First-principles data

compound & space group & case & measured & functional & remark & result \\
\hline
GePbSi2C3Sn & Pm & - & - & DFT-r2SCAN & - & calculated density 6.369 g/cm³; avg. NN distance rNN 2.033 angstrom; lattice parameter a 5.103 angstrom; unit-cell parameter b 3.547 angstrom; c-axis lattice parameter 7.071 angstrom; angle between the a and c axes of the conventional cell 91.32 ° \\
(11-20)-oriented SnPdNiAu surface & P3m1 & 4.0 Å slab & - & DFT-PBE & - & workfunction 4.55 eV \\
TiNbAlC & P-3m1 & V substituting for Nb, 12.5% V & - & DFT-PBEsol & - & DOS within ~0.4 eV of EF 0.357 states/eV per atom \\
TaMoC2 & P-6m2 & (11-20) surface, 8.9 Å film & - & DFT-PBEsol & - & specific surface energy 3.31 J/m² \\
Bi2Fe2Rb & I4/mmm & - & - & DFT-r2SCAN & - & DOS within ~0.4 eV of EF 0.450 states/eV per atom; electron spin polarization in an energy window around EF -22.65 %; highest spin moment of any atom 2.711 Bohr magnetons \\
Zn2NCl & Pna21 & - & - & MACE-MPA-0+D3(BJ) (machine-learned potential) & - & V/N 16.8 A^3/atom \\
RuCo3 & Pm-3m & - & - & DFT-r2SCAN & doubtful: it includes the strain energy of another functional's geometry & formation enthalpy 0.12 eV per atom \\
ordered Hf0.25Zr0.5Ti0.25Se2 & P2/m & isolated sheet, thickness of 2 layers & - & r2SCAN+D3(BJ) & - & ionization potential (IP) 5.76 eV \\
Janus SnSSe & - & isolated sheet, thickness of 5 layers & - & r2SCAN+rVV10 & doubtful & ionization potential (IP) 5.66 eV \\
Mn4S5O3 & Pm & - & - & DFT-PBE & not the ground state & calculated Eg 0.00 eV \\
CrMn3Te4 & P-3m1 & (10-10) surface, 3.6 Å film & - & DFT-PBE & not the ground state & workfunction 4.39 eV \\
(001)-oriented rock-salt SnAs surface & - & 17.1 Å slab & - & r2SCAN+D3(BJ) & - & workfunction 4.39 eV \\
HgCdPI & Pmm2 & neutral P-on-I antisite (PI), 32-atom cell, chemical potentials of the pure elements & - & r2SCAN+rVV10 & doubtful: it includes the strain energy of another functional's geometry & formation energy E_f 3.15 eV \\
ordered W0.5Mo0.5Te2 & C2/m & isolated sheet, thickness of 2 layers & - & rev-vdW-DF2 & - & cleavage energy 0.35 J/m² \\
ordered BiSbS1.5Te0.25Se1.25 & Pm & - & - & PBE+D3(BJ) & - & formation enthalpy -0.32 eV per atom \\
(11-20)-oriented wurtzite MgTe surface & - & 11.4 Å slab & - & HSE06@PBE & - & ionization potential (IP) 6.33 eV \\
(010)-oriented CoP2 surface & P21/c & 11.1 Å slab & bulk CoP2 (P21/c): band gap = 0.34 eV (powder, temperature dependence of resistivity) & B3LYP & doubtful: the step to a band edge, which was taken from another method's bands, may not hold here & calculated Eg 0.98 eV \\
SnGeSb2 & P-3m1 & - & - & DFT-PBE & doubtful: the cell and its end members may not have kept one structure & formation energy referenced to the P63/mmc phases of GeSb and SnSb 5.788 meV/atom \\
(010)-oriented ordered GeS0.25Se0.25Te0.5 surface & Cm & 4.0 Å slab & - & DFT-PBEsol & - & avg. NN distance rNN 2.561 angstrom; geometric slab thickness excluding atomic radii 2.437 angstrom; min. internuclear distance 2.433 angstrom \\
InSc2N3 & Immm & (010) surface, 9.1 Å film & - & DFT (LDA) & - & specific surface energy 1.26 J/m² \\
PtSSe & P-3m1 & Cl at the S position (ClS), on 1 of 8 sublattice sites & - & PBE+D3(BJ) & - & substitutional energy 0.55 eV \\
La2Ir2I & P63/mmc & neutral La-on-Ir antisite, 30-atom cell, from the pure elements & - & optB88-vdW & doubtful: it includes the strain energy of another functional's geometry & formation energy E_f 3.07 eV \\
thortveitite (Sc2Si2O7) & - & - & - & RPBE & doubtful: it includes the strain energy of another functional's geometry & formation enthalpy -2.92 eV per atom \\
(100)-oriented monoclinic AlGaO3 surface & - & 17.5 Å slab & - & DFT-PBE & doubtful: it includes the strain energy of another functional's geometry & specific surface energy 0.66 J/m² \\